RuCoV2As2 (P21/m), double counting: fixed, bands: pbesol, kelvin: 600 by PBEsol+DMFT at 600 K with a fixed double counting, paramagnetic -> PM-state E_gap (DMFT) 0.0 eV, m*/m_band (DMFT) 2.16, DMFT electronic specific heat coefficient per formula unit 46.4 mJ/(mol K²), DMFT long-time local moment along one axis in the paramagnetic state, maximum over sites 1.15 μB, maximum DMFT instantaneous local moment √⟨m_z²⟩ 2.20 μB
Nb3RhO10 (Pm), double counting: following, bands: r2scan, kelvin: 600 by r2SCAN+DMFT at 600 K, paramagnetic -> PM-state E_gap (DMFT) 0.0 eV, m*/m_band (DMFT) 1.12, DMFT electronic specific heat coefficient per formula unit 4.6 mJ/(mol K²), DMFT long-time local moment along one axis in the paramagnetic state, maximum over sites 0.12 μB, maximum DMFT instantaneous local moment √⟨m_z²⟩ 1.43 μB
PbPd9 (P4/mmm), double counting: fixed, bands: pbesol, kelvin: 600 by PBEsol+DMFT at 600 K with a fixed double counting, paramagnetic -> PM-state E_gap (DMFT) 0.0 eV, m*/m_band (DMFT) 1.20, DMFT electronic specific heat coefficient per formula unit 29.6 mJ/(mol K²), DMFT long-time local moment along one axis in the paramagnetic state, maximum over sites 0.10 μB, maximum DMFT instantaneous local moment √⟨m_z²⟩ 0.75 μB
Fe5V12B2 (Cmmm), double counting: fixed, bands: r2scan, kelvin: 600 by r2SCAN+DMFT at 600 K with a fixed double counting, paramagnetic -> PM-state E_gap (DMFT) 0.0 eV, m*/m_band (DMFT) 1.48, DMFT electronic specific heat coefficient per formula unit 62.3 mJ/(mol K²), DMFT long-time local moment along one axis in the paramagnetic state, maximum over sites 0.65 μB, maximum DMFT instantaneous local moment √⟨m_z²⟩ 1.86 μB
Fe4NaSb12 (P4/mmm) by r2SCAN+DMFT at 600 K with a fixed double counting, paramagnetic -> PM-state E_gap (DMFT) 0.0 eV, maximum DMFT instantaneous local moment √⟨m_z²⟩ 2.47 μB, DMFT long-time local moment along one axis in the paramagnetic state, maximum over sites 1.99 μB; vs experiment: Fe4NaSb12 (Im-3): band gap 0 eV (a metal, no gap)
Al6Cr8Th3LuC6 (Cm), double counting: fixed, bands: pbesol, kelvin: 600 by PBEsol+DMFT at 600 K with a fixed double counting, paramagnetic -> PM-state E_gap (DMFT) 0.0 eV, m*/m_band (DMFT) 1.77, DMFT electronic specific heat coefficient per formula unit 95.4 mJ/(mol K²), DMFT long-time local moment along one axis in the paramagnetic state, maximum over sites 0.85 μB, maximum DMFT instantaneous local moment √⟨m_z²⟩ 2.18 μB
Al12VY3C12 (P-3m1), double counting: fixed, bands: r2scan, kelvin: 600 by r2SCAN+DMFT at 600 K with a fixed double counting, paramagnetic -> PM-state E_gap (DMFT) 0.0 eV, DMFT long-time local moment along one axis in the paramagnetic state, maximum over sites 0.82 μB, maximum DMFT instantaneous local moment √⟨m_z²⟩ 2.03 μB
Fe6MoTi2 (P-3m1) by PBEsol+DMFT at 600 K with a fixed double counting, paramagnetic -> PM-state E_gap (DMFT) 0.0 eV, maximum DMFT instantaneous local moment √⟨m_z²⟩ 2.43 μB, DMFT long-time local moment along one axis in the paramagnetic state, maximum over sites 1.96 μB
VSc3O (P4/mmm) by PBEsol+DMFT at 600 K with a fixed double counting, paramagnetic -> PM-state E_gap (DMFT) 0.0 eV, DMFT instantaneous local magnetic moment 3.06 μB, local magnetic moment at long times in dynamical mean-field theory 2.64 μB
CoMnTa2Te4 (Pmn21), double counting: fixed, bands: r2scan, kelvin: 600 by r2SCAN+DMFT at 600 K with a fixed double counting, paramagnetic -> PM-state E_gap (DMFT) 0.0 eV, local magnetic moment at long times in dynamical mean-field theory 2.83 μB, DMFT instantaneous local magnetic moment 3.17 μB
CrVHfC (P4/nmm), double counting: fixed, bands: pbesol, kelvin: 600 by PBEsol+DMFT at 600 K with a fixed double counting, paramagnetic -> PM-state E_gap (DMFT) 0.0 eV, m*/m_band (DMFT) 1.40, DMFT electronic specific heat coefficient per formula unit 13.7 mJ/(mol K²), DMFT long-time local moment along one axis in the paramagnetic state, maximum over sites 0.63 μB, maximum DMFT instantaneous local moment √⟨m_z²⟩ 2.16 μB
VTiN2 (R-3m), j: 0.3, double counting: following, bands: r2scan, kelvin: 600 by r2SCAN+DMFT at 600 K with J = 0.3 eV, paramagnetic -> PM-state E_gap (DMFT) 0.0 eV
Al8Co2Fe2Zr (P4/nmm), double counting: fixed, bands: r2scan, kelvin: 600 by r2SCAN+DMFT at 600 K with a fixed double counting, paramagnetic -> PM-state E_gap (DMFT) 0.0 eV, DMFT long-time local moment along one axis in the paramagnetic state, maximum over sites 0.90 μB, maximum DMFT instantaneous local moment √⟨m_z²⟩ 1.84 μB
NbTi2Cs2Te5 (P-6m2), double counting: fixed, bands: r2scan, kelvin: 600 by r2SCAN+DMFT at 600 K with no U on the anions and a fixed double counting, paramagnetic -> PM-state E_gap (DMFT) 0.0 eV, DMFT long-time local moment along one axis in the paramagnetic state, maximum over sites 0.82 μB, maximum DMFT instantaneous local moment √⟨m_z²⟩ 1.77 μB
Nb4AlC2 (Cmcm) by r2SCAN+DMFT at 600 K with a fixed double counting, paramagnetic -> PM-state E_gap (DMFT) 0.0 eV, m*/m_band (DMFT) 1.08, maximum DMFT instantaneous local moment √⟨m_z²⟩ 1.68 μB, DMFT long-time local moment along one axis in the paramagnetic state, maximum over sites 0.10 μB
cubic TcSrO3, u: 3.0, double counting: following, bands: pbesol, kelvin: 600 by PBEsol+DMFT at 600 K with U = 3 eV, paramagnetic -> PM-state E_gap (DMFT) 0.4 eV, DMFT long-time local moment along one axis in the paramagnetic state, maximum over sites 2.29 μB, maximum DMFT instantaneous local moment √⟨m_z²⟩ 2.61 μB
VTe2 (vanadium ditelluride) (C2/m), double counting: fixed, bands: r2scan, kelvin: 600 by r2SCAN+DMFT at 600 K with a fixed double counting, paramagnetic -> PM-state E_gap (DMFT) 0.0 eV, DMFT long-time local moment along one axis in the paramagnetic state, maximum over sites 1.01 μB, maximum DMFT instantaneous local moment √⟨m_z²⟩ 2.06 μB
Fe2Al9 (P21/c) by PBEsol+DMFT at 600 K with a fixed double counting, paramagnetic -> PM-state E_gap (DMFT) 0.0 eV, m*/m_band (DMFT) 1.17, DMFT electronic specific heat coefficient per formula unit 17.1 mJ/(mol K²), maximum DMFT instantaneous local moment √⟨m_z²⟩ 1.61 μB, DMFT long-time local moment along one axis in the paramagnetic state, maximum over sites 0.19 μB
MnTi7HfB18 (R3m), double counting: following, bands: r2scan, kelvin: 600 by r2SCAN+DMFT at 600 K, paramagnetic -> PM-state E_gap (DMFT) 0.0 eV, DMFT long-time local moment along one axis in the paramagnetic state, maximum over sites 1.46 μB, maximum DMFT instantaneous local moment √⟨m_z²⟩ 2.35 μB
Fe5GeSi4 (R-3m), double counting: fixed, bands: pbesol, kelvin: 600 by PBEsol+DMFT at 600 K with a fixed double counting, paramagnetic -> PM-state E_gap (DMFT) 0.0 eV, m*/m_band (DMFT) 1.35, DMFT electronic specific heat coefficient per formula unit 6.7 mJ/(mol K²), DMFT long-time local moment along one axis in the paramagnetic state, maximum over sites 0.13 μB, maximum DMFT instantaneous local moment √⟨m_z²⟩ 1.60 μB
ZrNb3Fe8 (I-42d) by r2SCAN+DMFT at 600 K with a fixed double counting, paramagnetic -> PM-state E_gap (DMFT) 0.0 eV, maximum DMFT instantaneous local moment √⟨m_z²⟩ 1.96 μB, DMFT long-time local moment along one axis in the paramagnetic state, maximum over sites 0.73 μB
Cu4Pd2Co3H5 (I4/mmm), double counting: fixed, bands: r2scan, kelvin: 600 by r2SCAN+DMFT at 600 K with a fixed double counting, paramagnetic -> PM-state E_gap (DMFT) 0.0 eV, DMFT long-time local moment along one axis in the paramagnetic state, maximum over sites 1.45 μB, maximum DMFT instantaneous local moment √⟨m_z²⟩ 1.73 μB
PtNiCo6 (Fm-3m), double counting: fixed, bands: pbesol, kelvin: 600 by PBEsol+DMFT at 600 K with a fixed double counting, paramagnetic -> PM-state E_gap (DMFT) 0.0 eV, m*/m_band (DMFT) 2.46, DMFT electronic specific heat coefficient per formula unit 143.2 mJ/(mol K²), DMFT long-time local moment along one axis in the paramagnetic state, maximum over sites 0.94 μB, maximum DMFT instantaneous local moment √⟨m_z²⟩ 1.67 μB
Fe5VSc3 (R-3m), double counting: fixed, bands: pbesol, kelvin: 600 by PBEsol+DMFT at 600 K with a fixed double counting, paramagnetic -> PM-state E_gap (DMFT) 0.0 eV, m*/m_band (DMFT) 2.14, DMFT electronic specific heat coefficient per formula unit 109.0 mJ/(mol K²), DMFT long-time local moment along one axis in the paramagnetic state, maximum over sites 1.08 μB, maximum DMFT instantaneous local moment √⟨m_z²⟩ 2.10 μB